DFT results

When barium carbonate (C2/m, #12) is calculated with SCAN (remark: doubtful: it includes the strain energy of another functional's geometry), the total energy with respect to the Pnma structure is 33.63 meV atom⁻¹.
When PbCdO2 (P4/mmm, #123) is calculated with DFT-PBEsol, the total DOS at the Fermi energy is 0.100 states/eV per atom.
We ran DFT-HSE06 on a sheet of SnGeSe2 (+2% uniaxial strain along a shortest lattice vector, other dimensions held) (remark: doubtful: the k-points may have missed a band edge, or a crossing of bands) and found that its calculated electronic band gap is 1.76 eV.
We ran DFT-PBE on WFeCo3Cu3 (P-4m2) (remark: doubtful: it includes the strain energy of another functional's geometry) and found that its formation energy is 0.20 eV per atom.
When alpha-Ga4GeO8 (C2/m) is calculated with revPBE+D3, the formation energy is -1.81 eV per atom.
When wurtzite AlAs (P63mc) is calculated with GFN1-xTB (tight binding), the G_VRH is 27.41 GPa, the Young's modulus (Voigt–Reuss–Hill average) is 72.37 GPa and the relative energy vs. the sphalerite-type polymorph is 0.03 meV atom⁻¹. Experiment gives AlAs (F-43m) a shear modulus of 42.4 GPa and a Young's modulus of 116 GPa.
We ran DFT-HSE06 on WMoO4 (P-6m2) (+1% uniaxial strain along [1-100]) and found that its calculated minimum direct band gap is 1.991 eV.
When MoWS4 (P-6m2) (-1% biaxial strain in the (0001) plane) is calculated with PET-MAD-S 1.6+D3(BJ) (machine-learned potential), the lowest zone-center optical phonon frequency (negative if imaginary) is 28.42 cm^-1.
When 21R-SiC (R3m) (+3.6% biaxial strain in the (0001) plane) is calculated with GFN1-xTB (tight binding), the electron effective mass is 0.59 m_e. Experimentally, unstrained SiC (alpha, wurtzite, P63mc) has an electron mass of 0.6 m_e (300 K).
We ran SevenNet-l3i5 (machine-learned potential) on SrCaRu2O6 (Imm2, #44) (ε_[100] = +2%, uniaxial) and found that its elastic strain energy is 2.232 meV atom⁻¹ and its uniaxial stress (+ tensile, − compressive) is 2.939 GPa.
We ran PET-OMat-S (machine-learned potential) on V2GeSi3 (C2) and found that its G_VRH is 122.2 GPa, its Young's modulus (Voigt–Reuss–Hill average) is 293.3 GPa, its VRH Poisson's ratio is 0.200, its aggregate compressional wave velocity VP is 7.780 km s⁻¹, its aggregate shear-wave velocity VS is 4.766 km s⁻¹ and its elastic-constant Debye temperature TD is 661.0 K.
When WSnS4 (Cmmm, #65) is calculated with MACE-MPA-0 (machine-learned potential) (remark: doubtful: it relaxed to a cell whose proportions differ from the given one's by over 8%; without LO-TO splitting), the highest Γ-point phonon frequency is 349 cm^-1.
When NaCl-type indium monoarsenide is calculated with PET-MAD-S 1.6 (machine-learned potential), the cell volume per atom is 23.0 Å³/atom. Experiment gives InAs (F-43m) a volume of 27.79 Å³/atom (diffraction).
We ran DFT (LDA) on Cu6STe5 (Pmm2, #25) (ε_biax = +1.5% in the (001) plane, all other strains zero) (remark: doubtful: it includes the strain energy of another functional's geometry) and found that its elastic strain energy is 7.128 meV atom⁻¹.
When LuLaIr6B4 (P6/mmm, #191) (ε_[0001] = +3%, uniaxial) is calculated with DFT-PBE, the cell parameter a is 5.429 Å, the lattice parameter c is 6.566 Å, the mass density is 14.96 g/cc, the avg. NN distance rNN is 2.398 Å, the min. B–1NN distance is 2.239 Å and the d_max from B to its first coordination shell is 2.300 Å.
When RuNiSi (F-43m, #216) is calculated with DFT-r2SCAN, the cell volume per atom is 13.6 Å³/atom.